Calculated properties

Sr6NiIn2 (space group P-62m)
functional: DFT (PBEsol)
crystal density: 4.23 g/cm³
DOS(EF): 1.04 per eV per atom

Al2 Ge1 O5 (space group Pnma, #62)
functional: r2SCAN meta-GGA
net magnetization: 0.00 μB/atom

Li2MgS2 (space group P-3m1)
functional: HSE06 hybrid DFT
calculated VBM–CBM gap: 4.63 eV

Hg1 Mo3 Se6 (space group C2/m, #12)
functional: r²SCAN+rVV10 with the gap of HSE06, with independent particles
n_max at 1550 nm: 3.95

Ir1 Se3 Y1 (space group Pnma, #62)
functional: HSE06+D3
optical dielectric constant: 12.61
frequency of the lowest-lying optic mode at the zone centre: 52 cm⁻¹
maximum phonon frequency ω_max at Γ (with NAC): 274 cm⁻¹

Ca1 F4 N1 Ta1 (space group C2/c, #15)
functional: r²SCANh
cell volume per atom: 15.0 Å3/atom

β-BiAsO4
functional: r2SCAN meta-GGA
bulk modulus B0: 143 GPa

Ag1 Cr1 O6 Se2 (space group R-3, #148)
functional: r2SCAN meta-GGA
formation energy from the elements: -1.06 eV per atom

Na2ZnPbSn4 (space group Cc)
functional: r2SCAN meta-GGA
calculated VBM–CBM gap: 0.36 eV

C1 Si1 (space group Pnnm, #58)
functional: HSE06 hybrid DFT
cell volume per atom: 10.4 Å3/atom
lab value: C1 Si1 (R3m): volume = 10.33 Å³/atom (diffraction)

Be3 Mo1 N4 (space group P-43m, #215), temperature: 300
functional: Boltzmann equation in the hybrid HSE06
average lattice thermal conductivity at 300 K (HSE06): 57.0 W/m·K
HSE06 Boltzmann-transport lattice thermal conductivity κl along the poorest-conducting direction at 300 K: 56.96 W/m·K
highest-to-lowest directional ratio of lattice thermal conductivity κl at 300 K obtained by solving the BTE with HSE06: 1.00
mode-averaged relative phonon linewidth ⟨Γ/ω⟩ (HSE06 + BTE, 300 K): 0.41 %
relative coherence contribution to the lattice thermal conductivity at 300 K (BTE, HSE06): 0.77 %

S1 Se2 (space group P2_1/c, #14), temperature: 900, bands: hse06, carriers: electrons, doping: 19
functional: r²SCAN's bands fitted to HSE06's (with spin-orbit coupling)
input bandgap (HSE06+SOC): 2.60 eV